DFT results

In4BaO7 (Pmmn); DFT-PBEsol; onset energy of strong light absorption (abs. coeff. 10/μm): 2.692 eV; reflectance at 589 nm: 16.70 %; refractive index n (λ = 589 nm): 2.334; k at 589 nm: 0.302; refractive index n (λ = 193 nm): 1.965; k at 193 nm: 0.670
ZrPbO3 (R-3c), +4.5% shear, axes [1-100] and [0001]; DFT-r2SCAN; onset energy of strong light absorption (abs. coeff. 10/μm): 3.892 eV; reflectance at 589 nm: 19.30 %; refractive index n (λ = 589 nm): 2.567; k at 589 nm: 0.000; refractive index n (λ = 193 nm): 2.542; k at 193 nm: 1.834; vs measured: unstrained ZrPbO3 (Pbam): refractive index 2.2 (at 589 nm, greatest principal value)
FeNaO6I (P312), P = 5 GPa; DFT-r2SCAN; onset energy of strong light absorption (abs. coeff. 10/μm): 2.526 eV; reflectance at 589 nm: 19.18 %; refractive index n (λ = 589 nm): 2.558; k at 589 nm: 0.009; refractive index n (λ = 193 nm): 1.576; k at 193 nm: 0.987
Sc4P2SbAsO16 (Immm), +2.4% uniaxial strain along [010]; CAM-B3LYP; onset energy of strong light absorption (abs. coeff. 10/μm): 8.840 eV; reflectance at 589 nm: 7.894 %; refractive index n (λ = 589 nm): 1.782; k at 589 nm: 0.000; refractive index n (λ = 193 nm): 1.958; k at 193 nm: 0.003
TiSeS4 (P2/m), -1.2% isotropic strain within the (100) plane; HSE06+D3; onset energy of strong light absorption (abs. coeff. 10/μm): 1.557 eV; reflectance at 589 nm: 50.71 %; refractive index n (λ = 589 nm): 4.023; k at 589 nm: 2.723; refractive index n (λ = 193 nm): 1.416; k at 193 nm: 2.606
K2NiF4-type SnBa2O4, +1% strain applied along the [110] axis; r2SCANh; onset energy of strong light absorption (abs. coeff. 10/μm): 5.099 eV; reflectance at 589 nm: 10.57 %; refractive index n (λ = 589 nm): 1.963; k at 589 nm: 0.000; refractive index n (λ = 193 nm): 2.421; k at 193 nm: 0.436
monoclinic TaInO4, +1% isotropic strain within the (010) plane; DD-RSH-CAM; onset energy of strong light absorption (abs. coeff. 10/μm): 6.577 eV; reflectance at 589 nm: 11.00 %; refractive index n (λ = 589 nm): 1.992; k at 589 nm: 0.000; refractive index n (λ = 193 nm): 2.687; k at 193 nm: 0.048
cubic TiSrO3 (Pm-3m), +3% shear, axes [001] and [110]; DFT-HSE06; onset energy of strong light absorption (abs. coeff. 10/μm): 4.120 eV; reflectance at 589 nm: 14.44 %; refractive index n (λ = 589 nm): 2.226; k at 589 nm: 0.000; refractive index n (λ = 193 nm): 2.149; k at 193 nm: 1.533; vs measured: unstrained TiSrO3 (Pm-3m): refractive index 2.4254 (at 560 nm, 293 K)